First-principles data

NaSb5S8 in #2 was studied in r2SCAN+rVV10, where its volume equals 26 Å³/atom.
Within DFT-r2SCAN, Ti3O4F4 in P-4m2 is found to have an energy of formation of -3.4 eV/atom.
KAu(SO4)2 in #15 was studied in G0W0 with spin-orbit coupling, where its calculated band gap equals 4.2 eV.
Within DFT-HSE06, Na2AuAs in #63 is found to have a calculated band gap of 0.8 eV.
Within DFT-r2SCAN, TbNiIn2 in Cmcm is found to have a density of 9.00 g/cm³, an energy above competing phases of -20 meV/atom and a states at Fermi level of 0.42 per eV per atom.
Within DFT-HSE06, LiAlAs2O7 in #5 is found to have a calculated least direct gap of 5.70 eV.
Within DFT-r2SCAN, Mg2NiH4 in #92 is found to have a volume of 10 Å³/atom. Experiment gives Mg2NiH4 (C2/m) a volume of 9.81 Å³/atom (diffraction).
Within DFT-r2SCAN, Rb2PdTe2 in #71 is found to have an electronic permittivity of 6.65.
Ca2AgSi3 in #69 was studied in linear response in r2SCAN, where its electron-phonon coupling λ equals 0.14.
Sr4OI3Br3 in #186 was studied in r2SCAN, for one domain at 0 K, where its size of the longitudinal piezoelectric coefficient d along c equals 1.0 pC/N.
BaMg2NiH8 in #164 was studied in r2SCAN+rVV10, where its largest atomic moment equals 0.40 μB, its magnetisation equals 0.00 T, its size of the spin polarisation at Fermi level equals 0.0 % and its lead of parallel spins over the best other order equals -7 meV per magnetic atom.
Li4BaAl in #166 (element: Ba) was studied in PBEsol, harmonic, where its lowest optical phonon at Γ (negative if imaginary) by PBEsol equals 29 cm⁻¹, its highest phonon at Γ without the LO shift by PBEsol equals 398 cm⁻¹, its lowest phonon among the waves that double the cell (negative if imaginary) by PBEsol equals 17 cm⁻¹, its most imaginary phonon (negative, or 0 if there is none) by PBEsol equals 0 cm⁻¹, its top of the phonon spectrum by PBEsol equals 407 cm⁻¹ and its mean phonon frequency by PBEsol equals 220 cm⁻¹.
Within r2SCAN+rVV10, Ca2CeO2F4 in P-3m1 is found to have a net moment of 0.0 μB/atom.
TlBiGe2Se6 in #1 was studied in r2SCAN, of the electrons alone, where its birefringence equals 0.425 and its refractive index equals 2.926.
Within DFT-r2SCAN, NaBr in #194 is found to have an energy of formation of -1.8 eV/atom. When NaBr (Fm-3m) is measured, the formation enthalpy is -86.73 kcal/mol, or -1.88 eV/atom (291 K).
Na3AuO in #221 was studied in DFT-r2SCAN, where its density-of-states mass of the electrons equals 0.65 mₑ, its electron mass in the lightest direction equals 0.29 mₑ, its electron mass in the heaviest direction equals 0.29 mₑ, its electrons' distance to the next band at their edge equals 4.27 eV, its density-of-states mass of the holes equals 2.67 mₑ and its hole mass in the lightest direction equals 1.30 mₑ.
Li4NCl in #166 was studied in DFT-r2SCAN, where its density equals 1.71 g/cm³ and its energy above competing phases equals -8 meV/atom.
ErSc3O6 in Ia-3 was studied in DFT-r2SCAN, where its energy of formation equals -3.9 eV/atom.
K4CaZnTe4 in #23 was studied in an independent-particle absorption spectrum (r2SCAN, shifted to HSE06's gap), where its birefringence at 589 nm equals 0.081, its refractive index at 589 nm equals 2.25 and its calculated height of the onset of absorption above the band gap equals 0.15 eV.
Within DFT-r2SCAN, LaPdSn in P-62m is found to have a phonon-limited resistivity at 300 K along the best direction in r2SCAN of 31.78 μΩ cm, a ratio of the highest to the lowest resistivity by direction in r2SCAN of 1.95, a phonon-limited resistivity at 77 K by Ziman's formula in r2SCAN of 9.71 μΩ cm, a rise of the phonon-limited resistivity with temperature at 300 K in r2SCAN of 0.34 % per K, a Drude lifetime of the electrons at 300 K of 23.8 fs and a plasma energy in r2SCAN of 2.09 eV.
PbNbSe2 in #194 was studied in phonons alone in r2SCAN, at 300 K, where its mean free path of electrons at 300 K equals 7.1 nm.
SrRe2P2 in #139 was studied in DFT-r2SCAN, where its volume equals 19 Å³/atom.
Within r2SCAN+rVV10, Li3CuNb4O8 in P63/mmc is found to have a density of 6.23 g/cm³, an energy above competing phases of 133 meV/atom and a cohesive energy of 6.07 eV/atom.
Within DFT-HSE06, MgCuP in #62 is found to have a calculated band gap of 0.5 eV.